Formula & Space group & System & Functional & Remark & Result & experiment \\
\hline
Pt3Mg & #65 & - & rev-vdW-DF2 & - & atomic volume 15 Å³ per atom & Pt3Mg (P4/mmm): volume 14.00 Å³/atom (diffraction) \\
ordered Cd0.625Hg0.375S & #156 & (0001) in-plane biaxial strain of -3%, no out-of-plane cell relaxation & r2SCAN+D3(BJ)-ATM+SOC & - & energy relative to the unstrained structure 20.86 meV per atom; average in-plane normal stress (+ tensile, − compressive) -4.672 GPa & - \\
Ca2LaP2 & #166 & - & rVV10 & - & bulk modulus B 29 GPa & - \\
TiSi2-type RuAl2 & - & (100) in-plane biaxial strain of +1%, no out-of-plane cell relaxation & rMGGAC & - & calculated minimum direct band gap 1.337 eV & - \\
WC-type zirconium monosulfide & #187 & -1% equibiaxial strain in (10-10) & rMS-RPBEl & - & atomic volume 18 Å³ per atom & unstrained ZrS (P4/nmm): volume 19.88 Å³/atom (diffraction) \\
CdSn3O4 & #38 & +2% equibiaxial strain in (001) & rVV10 & without LO-TO splitting & highest Γ-point phonon frequency 445 1/cm & - \\
TiAu3 & #69 & - & HSE06 hybrid DFT & - & atomic volume 17 Å³ per atom & - \\
MgAg2TiS4 & #82 & - & r2SCAN meta-GGA & - & frequency of the lowest Γ-point optical mode (negative values denote imaginary frequencies) 34.62 1/cm; one-third of the trace of the high-frequency dielectric tensor 6.583; zero-frequency electronic refractive index (directional average) 2.566 & - \\
AlB3N4 & #8 & - & PBEsol on HSE06 bands + spin-orbit coupling & - & electron mobility μe in the loading direction at T = 300 K 64.58 cm² V⁻¹ s⁻¹ & - \\
MgCdZnO3 & #164 & under uniaxial strain of -3% in the [0001] direction, other dimensions fixed & PBEsol+U & - & calculated minimum direct band gap 1.415 eV & - \\
BaCa3Zn4Ge4 & #12 & uniaxial [001] strain of -0.8% & r2SCAN meta-GGA & - & frequency of the lowest Γ-point optical mode (negative values denote imaginary frequencies) 62.44 1/cm & - \\
LaScAl2 & Fm-3m & on the lattice of LaScZn2 & r2SCAN meta-GGA & - & average distance from each atom to its closest neighbor 3.092 Å; mean bond length between the Al site and its 8 nearest neighbours 3.092 Å & - \\